Calculated properties

Crystal	Symmetry	System	Functional	Remark	Result	expt.
Li$_2$In$_2$GeS$_6$	Cc	-	HSEsol	-	V/N 22.2 Å³/atom	volume = 22.29 Å³/atom (296 K, diffraction)
rock-salt NbC	Fm-3m	-	r2SCAN meta-GGA	-	a-axis lattice constant 4.481 Å	a = 4.5 Å (fcc)
AuGa2	Fm-3m	-	AM05	-	formation energy -0.25 eV per atom	-
galenobismutite (PbBi$_2$S$_4$)	-	-	OFR2	-	calculated band gap 1.13 eV	-
VMoO5	P4/n	-	HSE06+D3	D3 may have made this false	V/N 13.0 Å³/atom	volume = 13.30 Å³/atom (diffraction)
EuMg2Sb2	P-3m1	on the r2SCAN+rVV10 structure	r2SCAN0	-	calculated band gap 1.89 eV	-
sillenite Bi$_{12}$SiO$_{20}$	-	r2SCAN-optimized structure	HLE17	-	calculated band gap 3.29 eV	band gap = 3.25 eV (single crystal, spectroscopic ellipsometry)
CeNiC$_2$	Amm2	-	BLYP	-	effective isotropic shear modulus μ 65.2 GPa; isotropic Young's modulus 165 GPa; Poisson's ratio (polycrystalline average) 0.262; elastic stiffness constant C$_{11}$ 159 GPa; elastic stiffness constant C$_{12}$ 50.8 GPa; elastic stiffness constant C$_{13}$ 66.3 GPa	-
tetragonal scheelite BiVO$_4$	-	-	PBE+U	-	a-axis lattice constant 5.171 Å; c lattice constant 11.770 Å	a = 5.147, c = 11.722 Å (tetragonal scheelite type)
TmZn	Pm-3m	-	r2SCAN+D3	-	bulk modulus B$_0$ 76 GPa	bulk modulus = 70.7 GPa (300 K)
alpha-Dy$_2$S$_3$	-	-	rVV10	4f levels left out	calculated smallest direct band-gap energy E$_g$,dir 0.82 eV	band gap = 1.77 eV (orthorhombic)
Re$_2$C	P6$_3$/mmc	-	optB88-vdW	-	V/N 11.7 Å³/atom	-
TiOCl	Pmmn	-	revPBE	it relaxed far from the starting structure	V/N 22.1 Å³/atom	volume = 17.14 Å³/atom (diffraction)
full-Heusler Ni$_2$HfSn	Fm-3m	-	r2SCANh	-	Debye temperature T$_D$ 317 K	Debye temperature = 280 K (calorimetric, low-temperature specific heat)
CsGdHgSe3	Cmcm	-	DFT (PBE)	-	V/N 33.3 Å³/atom	volume = 30.58 Å³/atom (153 K, diffraction)
Hf3Si2	P4/mbm	-	PBE0	-	formation energy -0.86 eV per atom	-
ulexite (NaCaB$_5$O$_6$(OH)$_6$·5H$_2$O)	-	-	AM05	-	elastic stiffness constant C$_{33}$ 66.4 GPa; elastic stiffness constant C$_{44}$ 19.7 GPa; elastic stiffness constant C$_{66}$ 17.8 GPa	-
rock-salt LiCl	Fm-3m	-	HSE06+D3	-	ε(0) 10.4	static permittivity = 12 (table mostly at 300 K)
TlBiS$_2$	R-3m	-	optB88-vdW	-	calculated band gap 0.44 eV	band gap = 0.4 eV
CeB$_6$	Pm-3m	-	optB86b-vdW	-	effective isotropic shear modulus μ 122 GPa; isotropic Young's modulus 297 GPa; Poisson's ratio (polycrystalline average) 0.215; elastic stiffness constant C$_{11}$ 486 GPa; elastic stiffness constant C$_{12}$ 17.6 GPa; elastic stiffness constant C$_{13}$ 17.6 GPa	C11 = 473 GPa (single crystal, 200 K, ultrasonic), C12 = 16 GPa (CsCl-type)
CsInTe$_2$	C2/c	-	rev-vdW-DF2	-	a-axis lattice constant 12.413 Å; unit cell dimension b 12.412 Å; c lattice constant 18.237 Å; angle β between lattice vectors a and c 99.72 °	-
TlCr5Se8	C2/m	-	DFT (PBE)	-	a-axis lattice constant 18.676 Å; unit cell dimension b 3.667 Å; c lattice constant 8.995 Å; angle β between lattice vectors a and c 104.58 °	a = 18.699, b = 3.594, c = 8.942 Å (diffraction, on the paper's own axes)
K$_2$CuIn$_3$Se$_6$	C2/c	-	LAK	-	formation energy -0.96 eV per atom	-
rock-salt SrO	-	-	r2SCAN0	-	V/N 16.9 Å³/atom	volume = 17.19 Å³/atom (298 K, diffraction)
B2 RhGa	Pm-3m	-	vdW-DF2	-	a-axis lattice constant 3.136 Å	a = 3.006 Å (B2)
fcc Sr	-	-	DFT (PBE)	-	bulk modulus B$_0$ 11 GPa	bulk modulus = 11.6 GPa (fcc)
lacunar spinel GaMo$_4$S$_8$	F-43m	r2SCAN-optimized structure	mBJ	-	calculated band gap 0.31 eV	-
Cu	-	-	r2SCAN meta-GGA	-	a-axis lattice constant 3.577 Å	a = 3.62 Å (fcc)
Heusler Ru$_2$TiSn	-	-	DFT-LDA	-	a-axis lattice constant 6.175 Å	-
NaInO$_2$	R-3m	-	DFT (PBE)	-	a-axis lattice constant 3.283 Å; c lattice constant 16.608 Å	a = 3.235, c = 16.35 Å (CsCl2I type)
orthorhombic SrPbO$_3$	-	-	DFT (PBEsol)	-	formation energy -1.80 eV per atom	formation enthalpy = -949.4 kJ/mol (powder, 298.15 K, isoperibol solution calorimetry in 6M HCl)
chalcopyrite CuGaS$_2$	I-42d	-	r2SCAN0	-	calculated smallest direct band-gap energy E$_g$,dir 3.23 eV	band gap = 2.38 eV (chalcopyrite, 298 K)